{"formula": "ZrHfSe4", "sg": "P-4m2", "xc": "GW (G₀W₀@PBEsol)", "calculated direct band gap [eV]": 0.763}
{"formula": "MoSTe", "sg": "No. 160", "case": "+1.2% equibiaxial strain in (0001)", "xc": "GW (G₀W₀@PBEsol)", "calculated direct band gap [eV]": 1.647}
{"formula": "InAl2F9", "sg": "No. 123", "case": "under 6 GPa pressure", "xc": "HSE06", "calculated direct band gap [eV]": 8.242}
{"formula": "GaAl3N4", "sg": "P3m1", "xc": "LDA", "calculated direct band gap [eV]": 3.492, "measured": "GaAl3N4 (alloy, P63mc): band gap = 5.2 eV (film, doped, 295 K, photoluminescence)"}
{"formula": "omeiite (OsAs2)", "xc": "PBE", "calculated direct band gap [eV]": 0.926}
{"formula": "CdGe2I6", "sg": "No. 164", "case": "+3% equibiaxial strain in (0001)", "xc": "rev-vdW-DF2", "calculated direct band gap [eV]": 1.895}
{"formula": "Al2PAs", "sg": "No. 160", "case": "-0.5% equibiaxial strain in (0001)", "xc": "GW (G₀W₀@PBE)", "calculated direct band gap [eV]": 2.948}
{"formula": "zinc-blende CuCl", "sg": "F-43m", "case": "-0.75% biaxial strain in the (110) plane", "xc": "PBE+D3(BJ)", "calculated direct band gap [eV]": 0.594, "measured": "unstrained CuCl (F-43m): band gap = 3.4 eV"}
{"formula": "ZrPbSi2O8", "sg": "No. 47", "case": "under 2.5 GPa pressure", "xc": "PBE", "calculated direct band gap [eV]": 0.373}
{"formula": "Li2H6SeSO10", "sg": "No. 1", "case": "-0.8% equibiaxial strain in (010)", "xc": "HSEsol", "calculated direct band gap [eV]": 6.067}
{"formula": "SiO2", "sg": "No. 20", "case": "-1.5% equibiaxial strain in (100)", "xc": "PBEsol", "calculated direct band gap [eV]": 5.647, "measured": "unstrained SiO2 (P42/mnm): optical gap = 8.75 eV (single crystal, 290 K, optical absorption threshold)"}
{"formula": "K8SeO3", "sg": "No. 221", "xc": "WC", "calculated direct band gap [eV]": 1.384}
{"formula": "PbS", "case": "2D sheet", "xc": "HSE06@PBE", "calculated direct band gap [eV]": 2.096}
{"formula": "Cd2AsI", "sg": "R3m", "case": "on the lattice of Cd2AsBr", "xc": "r²SCAN+D3(BJ)", "calculated direct band gap [eV]": 0.296}
{"formula": "Pb2HfSnO6", "sg": "No. 25", "case": "-0.8% axial strain in the [100] direction", "xc": "PBEsol", "calculated direct band gap [eV]": 2.455}
{"formula": "Ga2InN3", "sg": "No. 164", "xc": "SCAN", "calculated direct band gap [eV]": 0.759}
{"formula": "Pb2BiNbO6", "sg": "No. 25", "xc": "B3LYP", "calculated direct band gap [eV]": 3.062}
{"formula": "InScNP", "sg": "P3m1", "case": "+2.25% biaxial strain in the (0001) plane", "xc": "GW (G₀W₀@PBE)", "calculated direct band gap [eV]": 2.085}
{"formula": "BaCaTi2O6", "sg": "P4/mmm", "xc": "GW (G₀W₀@PBE)", "calculated direct band gap [eV]": 3.647}
{"formula": "Pb4SSeTe2", "sg": "No. 12", "case": "-1.5% axial strain in the [100] direction", "xc": "LDA", "calculated direct band gap [eV]": 0.300}
{"formula": "CdZnSe2", "sg": "P3m1", "case": "-0.5% biaxial strain in the (0001) plane", "xc": "B3PW91", "calculated direct band gap [eV]": 1.903, "measured": "unstrained CdZnSe2 (alloy, F-43m): band gap = 2.1 eV (experimental value quoted from Adachi's 2009 compilation)"}
{"formula": "Cs2SnBr3I3", "sg": "No. 42", "xc": "HSE06@PBE", "calculated direct band gap [eV]": 1.333, "measured": "Cs2SnBr3I3 (cubic, Fm-3m): band gap = 1.43 eV"}
{"formula": "ZrSi3C4", "sg": "No. 156", "xc": "HSE03", "calculated direct band gap [eV]": 1.420}
{"formula": "Mg3Al2O6", "sg": "R3m", "xc": "r2SCAN", "calculated direct band gap [eV]": 4.461}